First-principles data

crystal	symmetry	case	functional	result	expt.
TaZrTi2Si4	Pmmm	-	WC	D(E) averaged from about 0.2 eV below to about 0.2 eV above E_F 0.571 states/eV per atom	-
fcc cobalt metal	-	-	DFT (PBE)	D(E) averaged from about 0.2 eV below to about 0.2 eV above E_F 1.128 states/eV per atom; average electron speed at the Fermi level 3.822 10⁵ m/s; spin polarisation of the electronic states near the Fermi level -73.61 %; highest spin magnetic moment among all atomic sites 1.685 Bohr magnetons; G_VRH 99.38 GPa; polycrystalline Young's modulus (Hill) 259.5 GPa	Young's modulus 199.7 GPa (β (fcc), 298 K); Co (P63/mmc): shear modulus 76.5 GPa; Co (cubic close-packed (fcc), nanocrystalline, Fm-3m): ordered moment 1.8 μB (film, 21.6 nm, for Co, 300 K, SQUID magnetometry)
NiAl2	Fm-3m	-	DFT (PBEsol)	D(E) averaged from about 0.2 eV below to about 0.2 eV above E_F 0.429 states/eV per atom; average electron speed at the Fermi level 8.975 10⁵ m/s	-
bct Sn	I4/mmm	-	DFT (LDA)	D(E) averaged from about 0.2 eV below to about 0.2 eV above E_F 0.515 states/eV per atom; average electron speed at the Fermi level 15.63 10⁵ m/s; G_VRH 8.07 GPa; polycrystalline Young's modulus (Hill) 23.09 GPa; elastic tensor component C11 69.24 GPa; elastic tensor component C12 57.34 GPa	Sn (I41/amd): shear modulus 20 GPa; Sn (body-centred tetragonal, I41/amd): Young's modulus 55 GPa
InGaAsSb	R3m	(0001)-plane biaxial strain: +3.6%, cell clamped out of plane	DFT (r2SCAN)	D(E) averaged from about 0.2 eV below to about 0.2 eV above E_F 0.090 states/eV per atom	-
HgB2CSn	Pmn21	-	DFT (r2SCAN)	D(E) averaged from about 0.2 eV below to about 0.2 eV above E_F 0.240 states/eV per atom	-
rocksalt cadmium(II) telluride	-	in the HgTe lattice	WC	D(E) averaged from about 0.2 eV below to about 0.2 eV above E_F 0.441 states/eV per atom; average electron speed at the Fermi level 5.815 10⁵ m/s	-
TiCo2Al	P4/mmm	-	DFT (LDA)	D(E) averaged from about 0.2 eV below to about 0.2 eV above E_F 0.869 states/eV per atom; average electron speed at the Fermi level 2.438 10⁵ m/s; highest spin magnetic moment among all atomic sites 0.000 Bohr magnetons	TiCo2Al (Fm-3m): ordered moment 0.35 μB (for Co)